## LiCl (space group P63mc)
PET-OMAD-S (machine-learned potential) results
E_form: -1.86 eV atom⁻¹
experiment: LiCl (cubic, Fm-3m): formation enthalpy = -408.8 kJ/mol, or -2.118 eV/atom (298 K)

## S1 Se1 Zr1 (space group P3m1)
PBE+D3(BJ) results
remark: doubtful: the gap is so narrow that the bands may be crossed or inverted
computed band-gap energy: 0.10 eV
experiment: S1 Se1 Zr1 (alloy, P-3m1): band gap = 1.32 eV (optical absorption)

## GaAlO3 (space group Cm), +1.5% biaxial strain in the (001) plane
DFT-PBEsol results
volume: 10.2 Å³/atom

## Ag1 La1 (space group Pm-3m), at the lattice parameters of LaHg
PET-MAD-S 1.6 (machine-learned potential) results
VRH shear modulus G: 8.47 GPa
polycrystalline Young's modulus (Hill): 23.63 GPa
C11: 43.43 GPa
C12: 34.96 GPa
C44: 13.42 GPa
VRH Poisson's ratio: 0.396
experiment: unstrained Ag1 La1 (Pm-3m): C11 = 60.3 GPa (270 K, elastic constant measurement), C12 = 43.2 GPa (270 K, elastic constant measurement), C44 = 20.9 GPa (270 K, elastic constant measurement)

## Ga1 In5 P6 (space group P3m1), under uniaxial strain of +1.5% in the [0001] direction, other dimensions fixed
HSE06@PBE results
computed minimum vertical band gap: 1.147 eV

## Al3 Co1 (space group Pm-3m), uniaxial strain ∥ [111]: +1.5%
DFT-PBE results
lowest optical phonon frequency at Γ (imaginary shown as negative): 110.7 cm-1

## C1 N2 Ta6 (space group P-31m), P-31m ordering, 33% unlike pairs
PET-OMat-S (machine-learned potential) results
E_form: -0.84 eV atom⁻¹

## Hf2 Li1 (space group I4/mmm), at the lattice parameters of Hf2Ag
DFT (LDA) results
remark: without LO-TO splitting
highest Γ-point phonon frequency: 389 cm-1

## S4 Se3 Zn7 (space group R3m)
PW91 results
harmonic mean of the directional hole effective masses: 0.369 m0

## Co1 Ge2 Ni3 Si2 (space group Pm)
DFT-PBEsol results
⟨dNN⟩ (Co site, 10-fold coordination): 2.479 angstrom

## Hg1 Te2 Zn1 (space group R3m), (0001) plane strained biaxially by -2%
r²SCAN+SOC results
strain energy: 6.681 meV/atom
average in-plane stress (tensile positive): -1.725 GPa

## α-lithium metagallate, under uniaxial strain of -1.5% in the [0001] direction, other dimensions fixed
DFT (r2SCAN) results
computed minimum vertical band gap: 4.975 eV
experiment: unstrained LiGaO2 (Pna21): band gap = 5.2 eV